Computed values

Li₄MnVP₃O₁₂ (P1) by r2SCAN => V/N 11.1 Å³ per atom
AgInSn (C2/m), under uniaxial strain of +2% in the [001] direction, other dimensions fixed by mBEEF => theoretical bandgap energy 0.00 eV
Al7N2P5 (I-4m2) by SG4 => E_form -0.56 eV per atom
Cr3Si-type Mo₃Pt by MACE-MPA-0 (machine-learned potential) => V/N 15.7 Å³ per atom [measured: volume = 15.50 Å³/atom (diffraction)]
TiW₂Mn (P4/nmm), biaxial ε_∥ = -1.2%, (001) plane by r2SCAN => D(E) averaged from about 0.2 eV below to about 0.2 eV above E_F 0.540 states/eV per atom, total energy per atom referenced to zero strain 6.515 meV/atom, average in-plane stress (tensile positive) -5.655 GPa
CuS₂O₇ (P1̄), keeping the CdS₂O₇ lattice by vdW-DF2 => maximum local spin moment 0.657 μB
TiNbMoCu (Pmmm), biaxial ε_∥ = +0.5%, (001) plane by r2SCAN => longest Ti bond length in the first coordination shell 3.250 angstrom, strain perpendicular to the (001) plane -0.473 %
Cd₅S₂Se₂Te (C2/m) by LDA => D(E) averaged from about 0.2 eV below to about 0.2 eV above E_F 0.162 states/eV per atom
M-type lutetium orthotantalate (C2/c), biaxial ε_∥ = +2%, (100) plane by r2SCAN => V/N 12.2 Å³ per atom [measured: unstrained LuTaO4 (P2/c): volume = 11.92 Å³/atom (diffraction)]
C₁₀H₁₂N₄O₅Te (P1) by r²SCAN+D3(BJ) (remark: doubtful) => hole effective mass (harmonic mean over directions) 4.253 m_e
TaTi3O8 (R-3) by MACE-MPA-0 (machine-learned potential) => c44 121.8 GPa, polycrystalline Poisson's ratio ν (Hill average) 0.320, longitudinal acoustic velocity (polycrystalline average) 7.620 km s⁻¹, shear sound speed (polycrystalline) 3.921 km s⁻¹, Debye temperature Θ_D from the average sound velocity 605.5 K
Cs₂FeBrF₆ (I4/mmm), +1.2% [110] uniaxial strain by MACE-MPA-0 (machine-learned potential) => V/N 20.9 Å³ per atom